formula  space group  case  method  remark  result  experiment
LaPdCuZn  R3m  -3.6% biaxial strain in the (11-20) plane  optB88-vdW  -  density of states within about 0.2 eV of the Fermi level 0.540 states/eV per atom; mean Fermi velocity 5.224 10⁵ m/s; mean in-plane stress, positive in tension -4.846 GPa  -
MgHg6Te7  R3m  -  HSE06  -  theoretical smallest direct gap 0.170 eV  -
Ca2MgNAs  P4/mmm  -  revPBE0  doubtful: the cell isn't fully relaxed  volume 20 Å³/atom  -
ordered Rb0.5K2.5P  P3m1, no. 156  +1.5% biaxial strain parallel to (0001), zero out-of-plane strain  HSE06  -  lowest optical phonon at the zone centre (negative if imaginary) 48.41 cm⁻¹  -
WSTe  Cm, no. 8  -  optB88-vdW  -  volume 23 Å³/atom  -
Fe4As3PTe4  P1, no. 1  -  PBEsol  -  transverse speed of sound in a polycrystal 3.595 km/s; elastic Debye temperature 458.5 K  -
rock salt cesium fluoride  Fm-3m, no. 225  ε_biax = +0.75% in the (001) plane  r2SCAN  -  theoretical band gap 6.0 eV  unstrained CsF (Fm-3m): band gap 9.9 eV
ordered Mg0.25Hg0.75S  P3m1, no. 156  -  PET-OMat-S (machine-learned potential)  -  elastic constant C44 15.62 GPa; Poisson's ratio (Hill average) 0.349; longitudinal speed of sound in a polycrystal 3.482 km/s; transverse speed of sound in a polycrystal 1.677 km/s; elastic Debye temperature 189.5 K  -
ordered In0.8Ga0.2P0.6Sb0.4  R3m, no. 160  pressure: 8 GPa  MACE-MPA-0 (machine-learned potential)  -  volume 26 Å³/atom  -
gamma-germanium monoselenide  P6_3mc, no. 186  -  TPSS  doubtful: it includes the strain energy of another functional's geometry  formation energy -0.3 eV/atom  GeSe (Pnma): formation enthalpy -50.3 kJ/mol, or -0.26066 eV/atom (298.15 K)
Bi2O2S (bismuth oxysulfide)  P-3m1, no. 164  ε_biax = +2% in the (0001) plane  PBEsol  -  lowest optical phonon at the zone centre (negative if imaginary) 67.17 cm⁻¹  -
Rb4Au2HCl  P2/m, no. 10  -  PET-OMat-S (machine-learned potential)  -  formation energy -0.7 eV/atom  -